DFT results

formula & symmetry & case & method & result & observed \\
\hline
C₄TaTiV₂ & Pmm2 & - & SOGGA & DOS within ~0.2 eV of EF 0.422 states/eV per atom & - \\
AuCoPd₂ & P4/mmm & - & MN15-L & DOS within ~0.2 eV of EF 0.749 states/eV per atom; mean Fermi velocity ⟨vF⟩ 3.945 10⁵ m/s; spin polarisation near the Fermi level -68.61 %; largest local spin magnetic moment μ_spin 2.410 Bohr magnetons & - \\
PdAl2 & Fm-3m & +2.25% shear strain between [110] and [001] & TM & DOS within ~0.2 eV of EF 0.386 states/eV per atom; mean Fermi velocity ⟨vF⟩ 10.48 10⁵ m/s; energy difference ΔE with respect to the unstrained lattice 0.585 meV per atom; shearing stress 0.706 GPa & - \\
BFe & Cmcm & - & HSE06 & DOS within ~0.2 eV of EF 0.302 states/eV per atom; spin polarisation near the Fermi level -13.95 %; largest local spin magnetic moment μ_spin 2.839 Bohr magnetons & BFe (Pnma): ordered moment 1.1 μB (for Fe, 4 K, magnetisation) \\